First-principles data

Q: What does r2SCAN+rVV10 give for Ca3MgTe4 (Cmmm)?
A: The E_f is -1.67 eV/atom.

Task: estimate the r²SCAN result for TiCu3Ag (#62) (NM calculation).
Answer: E_f 0.01 eV/atom

Q: What does r²SCAN give for Hf4C3N (I4/mmm)?
A: The E_f is -1.35 eV/atom.

Q: What does r²SCAN give for Ac2RuO6 (#14)?
A: The E_f is -2.54 eV/atom.

Q: What does r²SCAN give for DyAl2 (Fd-3m)?
A: The E_f is -0.59 eV/atom.

Task: estimate the r2SCAN+U result for AgCrF4 (#14).
Answer: E_f -2.43 eV/atom

Q: What does GGA-PBEsol give for ScPt8 (#139)?
A: The E_f is -0.49 eV/atom.

Q: What does r2SCAN+rVV10 give for Nb2Cr2C3 (#12)?
A: The E_f is -0.40 eV/atom.

Q: What does r²SCAN give for TiTa8 (I4/mmm)?
A: The E_f is 0.03 eV/atom.

Q: What does r2SCAN+rVV10 give for Bi4MnFe3O12 (#1)?
A: The E_f is -1.58 eV/atom.

Q: What does r²SCAN give for EuGd2BeO5 (P21/c)?
A: The E_f is -3.42 eV/atom.

Task: estimate the r2SCAN+rVV10 result for BaLa2Se4 (I-42d).
Answer: E_f -2.38 eV/atom

Q: What does r²SCAN give for Sr2LaPt (#62)?
A: The E_f is -0.56 eV/atom.

Task: estimate the r²SCAN result for LaPd (#63).
Answer: E_f -0.84 eV/atom
When LaPd (Cmcm) is measured, the formation enthalpy is -150 kJ/mol (298 K, high temperature calorimetry).

Task: estimate the r²SCAN result for LiSrAs (#62).
Answer: E_f -1.21 eV/atom

Q: What does r²SCAN give for Zr27Ti26GeC54 (#2)?
A: The E_f is -0.87 eV/atom.

Task: estimate the HSE result for Mg32SnC15 (#229).
Answer: E_f 0.27 eV/atom

Q: What does r²SCAN give for Ti4VSi3 (#140)?
A: The E_f is -0.78 eV/atom.

Task: estimate the r²SCAN result for copper antimony disulfide (#62).
Answer: E_f -0.27 eV/atom
When CuSbS2 (Pnma) is measured, the formation enthalpy is -126.9 kJ/mol (powder, 298 K, EMF with a Cu+ solid electrolyte).

Q: What does r2SCAN+rVV10 give for SrNiSn4 (Cmcm)?
A: The E_f is -0.35 eV/atom.

Task: estimate the r2SCAN+rVV10 result for Sc3MgIn (#107).
Answer: E_f -0.26 eV/atom

Task: estimate the r²SCAN result for Ba4Sr2Y3Sb3O18 (#1).
Answer: E_f -2.94 eV/atom

Q: What does HSE give for BeCdSn2P4 (I-4)?
A: The E_f is -0.20 eV/atom.

Task: estimate the r2SCAN+rVV10 result for ZrAsSe (#129).
Answer: E_f -1.23 eV/atom

Q: What does r²SCAN give for Sr2Cd3Ga (#8)?
A: The E_f is -0.42 eV/atom.

Task: estimate the HSE result for BaHfN2 (#129).
Answer: E_f -1.40 eV/atom

Q: What does r²SCAN give for Y4ScN4 (#87)?
A: The E_f is -1.73 eV/atom.

Q: What does r²SCAN give for Be2SnGeP4 (#82)?
A: The E_f is -0.31 eV/atom.

Q: What does r²SCAN give for Ga36ON36 (Cm) (no spin)?
A: The E_f is -0.62 eV/atom.

Q: What does r²SCAN give for La2Fe2Ge2N (#12)?
A: The E_f is -0.78 eV/atom.

Task: estimate the PBE0 result for Ca7ZnF16 (Fm-3m).
Answer: E_f -3.86 eV/atom

Task: estimate the r2SCAN+rVV10 result for GaSiO3 (#4).
Answer: E_f -2.44 eV/atom